[DFT (PBE)] AgCu5Sn2 (space group Pm, #6), uniaxial strain ε = +2.4% along [001]: average volume per atom = 16 Å3/atom
[DFT (PBE)] TiVO4 (space group Pc, #7): formation enthalpy = -2.7 eV per atom
[DFT (PBE)] Sr2TiRuO6 (space group I4/m, #87): formation enthalpy = -2.5 eV per atom
[Stillinger-Weber (force field)] Hg2Cd3S4Se (space group R3m): G_VRH = 31.91 GPa, E_Hill = 81.50 GPa, elastic modulus C11 = 105.9 GPa, elastic modulus C12 = 39.39 GPa, elastic modulus C13 = 36.65 GPa, elastic modulus C33 = 111.7 GPa
[DFT (PBEsol)] ordered ZnSn0.5Si0.5O3 (space group R3, #146): reciprocal of the direction-averaged inverse hole effective mass = 2.801 m_e
[PET-OMat-S (machine-learned potential)] Nb3V2N5 (space group Amm2, #38): lowest zone-center optical phonon frequency (negative if imaginary) = 200.3 cm⁻¹
[DFT (PBE)] cubic PbTiO3 (space group Pm-3m), started as Pmmm: lowest zone-center optical phonon frequency (negative if imaginary) = -183.6 cm⁻¹, average electronic part of the relative permittivity = 8.545, directionally averaged long-wavelength refractive index = 2.923, extraordinary minus ordinary refractive index = 0.000; vs lab value: PbTiO3 (P4mm): electronic permittivity = 6.25, refractive index = 2.668 (ceramic, at 633 nm)
[DFT-LDA] Al3P2As (space group P3m1), +2.4% biaxial strain in the (0001) plane: average volume per atom = 22 Å3/atom
[MACE-MPA-0+D3(BJ) (machine-learned potential)] Sc5GaN6 (space group P-6m2): G_VRH = 76.13 GPa, E_Hill = 197.8 GPa, Poisson's ratio (Voigt–Reuss–Hill average) = 0.299, longitudinal sound speed in the polycrystalline material = 8.052 km/s, polycrystalline transverse sound velocity = 4.310 km/s, θ_D from the mean sound velocity = 613.0 K
[PBE+D3] Ag2CuAl (space group P3m1), +1.6% uniaxial strain along [11-20], other dimensions held: calculated bandgap = 0.0 eV
[MACE-MPA-0 (machine-learned potential)] 6H-ZnS (space group P63mc), started as P63mc (form 1): G_VRH = 30.90 GPa, E_Hill = 80.82 GPa, elastic modulus C11 = 115.1 GPa, elastic modulus C12 = 56.43 GPa, elastic modulus C13 = 38.88 GPa, elastic modulus C33 = 132.0 GPa; vs lab value: ZnS (F-43m): shear modulus = 30.9 GPa (isotropic average of measured elastic constants); ZnS (phase not stated): Young's modulus = 75 GPa (CVD material)
[DFT (PBE)] pyrite-type ZnSe2 (space group Pa-3): calculated bandgap = 0.8 eV